Calculated properties

When monoclinic Ge7C (C2/m) (under biaxial strain of +1.5% in the (001) plane) is calculated with PBEsol, the unit-cell parameter a is 12.73 Å, the cell length b is 7.756 Å, the cell length c is 9.079 Å, the theoretical density is 5.332 g/cm3, the mean nearest-neighbour (NN) spacing is 2.191 Å and the minimum first-shell coordination distance d_min of C is 2.044 Å.
We ran PBEsol on tetragonal magnesium titanate (I4/mcm) (remark: doubtful: it includes the strain energy of another functional's geometry) and found that its enthalpy of formation is -2.78 eV atom⁻¹. Experimentally, MgTiO3 (geikielite, R-3) has a formation enthalpy of -375.8 kcal/mol.
When orthorhombic AuPb2Ge2 (Aea2) is calculated with PBE, the enthalpy of formation is 0.06 eV atom⁻¹.
When NiWO4 (P2/c) (-0.75% uniaxial strain along [001]) is calculated with PBEsol (remark: doubtful), the hole effective mass (harmonic mean over directions) is 1.705 m0.
When orthorhombic GeSi2O6 (C222) (under biaxial strain of +0.5% in the (001) plane) is calculated with LDA, the strain-induced change in total energy is 0.184 meV/atom and the average of the two in-plane principal stresses (tension taken as positive) is 0.564 GPa.
When tetragonal Pb2GeSiO8 (I-4) is calculated with r²SCAN (remark: doubtful), the calculated band gap is 0.37 eV.
We ran PBEsol on rocksalt magnesium oxide (under biaxial strain of +2.4% in the (001) plane) and found that its theoretical density is 3.470 g/cm3, its mean nearest-neighbour (NN) spacing is 2.076 Å, its minimum first-shell coordination distance d_min of O is 2.076 Å, its longest center-to-vertex distance in the O coordination polyhedron is 2.155 Å and its εzz (z normal to the (001) plane) is -1.375 %. Experimentally, unstrained MgO (periclase, Fm-3m) has a density of 3.6 g/cm³ (specific gravity).
When YTaO4 (I-4m2) is calculated with PBE, the V/N is 14.8 Å^3/atom. In the lab, YTaO4 (P2/c) shows a volume of 12.22 Å³/atom (diffraction).
When orthorhombic PtCoB2 (Pmn21) is calculated with PBEsol, the enthalpy of formation is -0.22 eV atom⁻¹.
We ran MACE-MPA-0 (machine-learned potential) on MgMn3F8 (Immm) (remark: without LO-TO splitting) and found that its ω_max(Γ) is 418 cm^-1.
We ran r²SCAN+D4 on hexagonal boron phosphide (P63mc) (P = 10 GPa) and found that its min. optical phonon freq. at Γ (imag. as negative) is 220.4 cm^-1 and its mean electronic dielectric constant ε∞ is 8.674. Measurements on BP (F-43m) at ambient pressure find an electronic permittivity of 7.8 (300 K).
We ran SevenNet-l3i5 (machine-learned potential) on Sn2Pb3Si3 (P3m1) (remark: without LO-TO splitting) and found that its ω_max(Γ) is 430 cm^-1.
We ran MACE-MPA-0 (machine-learned potential) on cubic Hf4Sn3Ge (P-43m) and found that its single-crystal elastic constant C11 is 48.34 GPa, its single-crystal elastic constant C12 is 65.99 GPa and its single-crystal elastic constant C44 is -23.15 GPa.
When orthorhombic bismuth selenochloride (Pnma) is calculated with HSE06@PBE, the calculated direct band gap is 2.412 eV.
When rhombohedral ScGaZnO4 (R3m) is calculated with PET-MAD-S 1.6+D3(BJ) (machine-learned potential), the V/N is 11.2 Å^3/atom.
When LaTaO2Se2 (R-3m) is calculated with SevenNet-l3i5 (machine-learned potential) (remark: without LO-TO splitting), the ω_max(Γ) is 620 cm^-1.
We ran AM05 on Hf5TiN6 (P4/mmm) (+2% uniaxial strain along [100], other dimensions held) and found that its density of electronic states g(E) within roughly 0.4 eV on either side of the Fermi level is 0.336 states/eV per atom, its strain-induced change in total energy is 6.660 meV/atom and its uniaxial tensile stress (negative in compression) is 9.264 GPa.
When tetragonal bismuth oxyselenide (I4/mmm) (under biaxial strain of -1.6% in the (001) plane) is calculated with HSE06@PBE, the calculated band gap is 1.42 eV.
We ran PBE on tetragonal RuNiAl2 (P4/mmm) and found that its bulk modulus K is 177 GPa.
When rutile tin dioxide (P42/mnm) (-1.5% uniaxial deformation along [001]) is calculated with rigid-ion Morse (force field), the V/N is 11.9 Å^3/atom. Experiment gives unstrained SnO2 (P42/mnm) a volume of 11.92 Å³/atom (diffraction).
We ran PBEsol on trigonal HgZnSe2 (P3m1) and found that its enthalpy of formation is -0.40 eV atom⁻¹.
We ran PBE+U on trigonal AgZnVF6 (P-31c) and found that its unit-cell parameter a is 5.500 Å and its cell length c is 9.096 Å.
When orthorhombic ScBa2TaO6 (Pmm2) is calculated with PBEsol (remark: doubtful), the CBM effective mass is 0.61 m0.
When β-chromium phosphate (Cmcm) is calculated with PBE+U, the unit-cell parameter a is 5.231 Å, the cell length b is 7.916 Å and the cell length c is 6.297 Å. Experiment gives it a = 5.165, b = 7.75, c = 6.131 Å (on the paper's own axes).